Simulation summary

[DFT-r2SCAN] Ga6TeSe2S3, sheet, +1.6% uniaxial strain along a shortest lattice vector, other dimensions held (remark: doubtful): EA = 4.1 eV
[DFT-PBEsol] corundum-type In₂O₃, under biaxial strain of +1.2% in the (0001) plane: harmonic average of the effective mass of holes over crystal directions = 2.785 m0, ΔE vs. the undeformed cell = 3.698 meV/atom, half-trace of the in-plane stress tensor (compression negative) = 3.692 GPa
[DFT (LDA)] Ge₂SiN₄ (space group Pm), -1% uniaxial strain parallel to [010]: ΔE vs. the undeformed cell = 1.573 meV/atom, tension-positive uniaxial stress = -4.336 GPa
[revPBE] tetragonal K₂SnBr₆: calculated band gap = 1.6 eV
[DFT-PBE] Ge₃Sn₃N₈ (space group P-6): ΔEf = 0.2 eV per atom
[DFT-PBE] MoWO₅ (space group I4mm), keeping the SnWO₅ lattice: calculated band gap = 0.0 eV
[DFT-r2SCAN] SnGe₂Si₃N₈ (space group Pm), under biaxial strain of +2.4% in the (010) plane, other dimensions fixed: static dielectric constant ε0 = 10
[rigid-ion Morse (force field)] ZnSiO₃ (space group C2/m), +1% uniaxial strain parallel to [010] (remark: doubtful: it relaxed to a cell whose proportions differ from the given one's by over 8%): lowest q = 0 optical phonon frequency ν_opt (minus sign if imaginary) = 103.8 cm-1
[GFN1-xTB (tight binding)] Si₁₁C (space group Cm), sheared by +1.5% between the [010] and [001] axes: density of states within about 0.4 eV of the Fermi energy = 0.111 states/eV per atom, ΔE vs. the undeformed cell = 0.170 meV/atom, shearing stress (τ) = 0.253 GPa
[DFT-PBEsol] Sc₂BN₃ (space group P4/mmm): ρ_calc = 3.904 g/cm³, nearest-neighbor distance averaged over all atoms = 1.868 Å, lattice parameter along the a axis = 3.082 Å, lattice parameter c = 12.78 Å, mean bond length between the B site and its 6 nearest neighbours = 2.154 Å
[DFT-HSE06] Bi₅Sb₃ (space group R3m), -1.6% uniaxial strain parallel to [11-20] (remark: doubtful: the step to a band edge, which was taken from another method's bands, may not hold here): calculated band gap = 0.0 eV
[DFT-PBE] antifluorite Mg₂Si: νH = 0.172, longitudinal sound speed in the polycrystalline material = 7.627 km/s, aggregate shear-wave velocity VS = 4.800 km/s, Debye temperature derived from elastic moduli = 566.2 K [experiment: Poisson's ratio = 0.18, Debye temperature = 450 K (300 K)]
[DFT (LDA)] Co₅Pt₃Ni₂ (space group P2/m) (remark: doubtful): net magnetization = 1.1 μB per atom
[HSE06@PBE] PbZrO₃ (space group Amm2), under biaxial strain of +1.6% in the (001) plane, other dimensions fixed: calculated lowest direct band-gap energy E_dir = 3.970 eV
[PW91] HfWN₂ (space group P-6m2) (remark: doubtful: it includes the strain energy of another functional's geometry): ΔEf = -1.0 eV per atom
[DFT-PBE] RuGe (space group P6₃/mmc), from an initial WZ structure: ΔEf = 0.3 eV per atom
[GFN1-xTB (tight binding)] Sn₂GeSi (space group R3m), -1.2% uniaxial strain parallel to [11-20]: mean atomic volume = 28 Å3/atom
[HSE06@PBE] GeSb₂Se₂Te₂, 2D sheet (remark: doubtful): EA = 5.3 eV
[DFT (LDA)] In6Se7 (space group P21/m) (remark: doubtful: it includes the strain energy of another functional's geometry): ΔEf = -0.5 eV per atom
[MACE-MPA-0 (machine-learned potential)] Te (space group C2/m) (remark: doubtful): mean atomic volume = 33 Å3/atom [experiment: Te (P3121): volume = 33.99 Å³/atom (diffraction)]
[rev-vdW-DF2] InGaAlP₃ (space group Cm), under biaxial strain of -1.6% in the (100) plane: harmonic average of the effective mass of holes over crystal directions = 0.261 m0
[PBE+D3(BJ)] PtOS (space group P4/nmm): calculated band gap = 0.0 eV
[r2SCAN+SOC] TaNb₃C₄ (space group R-3m), keeping the TaNb₃N₄ lattice: density of states within about 0.2 eV of the Fermi energy = 0.335 states/eV per atom
[DFT-PBEsol] MoN (space group P6₃/mmc): density of states within about 0.2 eV of the Fermi energy = 0.377 states/eV per atom